- SnGe3 in #166, uniaxially strained by +1% along [11-20]: HSE06 computed band gap 0.00 eV
- TiV2Cu in #216: HSE06 computed band gap 0.00 eV
- Au3Li in #123, constrained to the Au3Zn lattice: r2SCAN computed band gap 0.00 eV
- LaTaAs in P4/nmm: PBEsol computed band gap 0.00 eV
- Ta3W2Ru in #35: r2SCAN computed band gap 0.00 eV
- Ba2TiNbO6 in #225, at a pressure of 2 GPa: HSE06 computed band gap 0.00 eV
- Au4AgSn3 in Pmm2, +1% uniaxial strain along [001]: HSE06 computed band gap 0.00 eV
- NaLaTe2 in #164: r2SCAN computed band gap 1.81 eV
- Hf2GaN in #160, at a pressure of 5 GPa: SCAN computed band gap 0.00 eV
- AgTlInAlF6 in #216: HISS computed band gap 4.42 eV
- α-Zr2N2S, uniaxially strained by -0.8% along [0001]: PBEsol computed band gap 0.53 eV; vs measured: Zr2N2S (P63/mmc): optical gap 2.9 eV (film, nanostructure, 99 nm, ellipsometry)
- SrCa5Ga4As8 in #5: HISS computed band gap 1.52 eV
- CaLaRhNi in Amm2: HSE06 computed band gap 0.00 eV
- Sr3ZnN2O in #123: TM computed band gap 0.84 eV
- Ge2TeSe in #6: PBEsol computed band gap 0.00 eV
- rock-salt BaTe in Fm-3m, -1.5% biaxial strain in the (110) plane: HSE06@PBE computed band gap 2.08 eV